Crystal; Symmetry; System; observed; Method; Result
MoPt3; Pmmn; -; -; r2SCAN; heat of formation -0.3 eV atom⁻¹
InCo₆La₁₂; Im3̄, No. 204; -; -; r2SCAN; heat of formation -0.1 eV atom⁻¹
VFe3Ni4; Fmmm; -; -; r2SCAN+rVV10; heat of formation -0.1 eV atom⁻¹
SbPO2F4; C2; -; -; r2SCAN+D4; mean atomic volume 15 Å³ per atom
Cs₂GeF₆; Fm3̄m, No. 225; -; -; r2SCAN; heat of formation -3.0 eV atom⁻¹
CrTi2O5; P2/m; -; -; r2SCAN+U; "ρ 4.41 g/cm^3; energy above the lowest-energy combination of other phases 56 meV/atom"
InMn₂CuTe₄; I4̄2m, No. 121; -; -; r2SCAN+rVV10; net magnetic moment μ 0.0 μB per atom
BNTe₃; P321, No. 150; -; -; r2SCAN; mean atomic volume 26 Å³ per atom
ThTi2O6; C2/m; -; volume 12.84 Å³/atom (diffraction); r2SCAN+rVV10; mean atomic volume 13 Å³ per atom
Zr₂O₃; P4̄m2, No. 115; -; -; PBE; "shear elastic modulus 117 GPa; Young's modulus (Y) 299 GPa"
Ru₈Sr₃Ge₈; C222, No. 21; treated as non-magnetic; -; r2SCAN; heat of formation -0.4 eV atom⁻¹
Al₃Y₂Li₅Si₄; Immm, No. 71; -; -; PBE; mean atomic volume 18 Å³ per atom
GaMnF₆; P2/m, No. 10; -; -; r2SCAN+U; heat of formation -2.8 eV atom⁻¹
CdNaCl₃; R3̄m, No. 166; -; -; vdW-DF3-opt2; mean atomic volume 27 Å³ per atom
Bi2NiHfO6; R3; -; -; r2SCAN; heat of formation -1.9 eV atom⁻¹
PbSc2Se4; Cmcm; -; -; r2SCAN+rVV10; "shear elastic modulus 30 GPa; Young's modulus (Y) 79 GPa"
La₇K₄Cl₂₅; Pm, No. 6; -; -; HSEsol; computed bandgap energy 5.4 eV
PtPdSi; Pnma, No. 62; -; -; r2SCAN; heat of formation -0.7 eV atom⁻¹
K2Ag4Cr3O12; P1; -; -; r2SCAN+U; net magnetic moment μ 0.0 μB per atom
TiBaN₂; P4/nmm, No. 129; -; -; HSE06; computed min. direct gap 1.97 eV
RbBr3; Pnma; -; formation enthalpy -100 kcal/mol (298 K); r2SCAN+rVV10; heat of formation -1.1 eV atom⁻¹
V₃Li₂O₇; P1, No. 1; -; -; r2SCAN+U; net magnetic moment μ 0.0 μB per atom
AgKTe; P4/nmm, No. 129; -; -; HSE06; computed min. direct gap 1.67 eV
ZrRaLi₂S₄; I4̄2m, No. 121; -; -; r2SCAN; "ρ 3.79 g/cm^3; crystal binding energy relative to isolated atoms 4.58 eV atom⁻¹"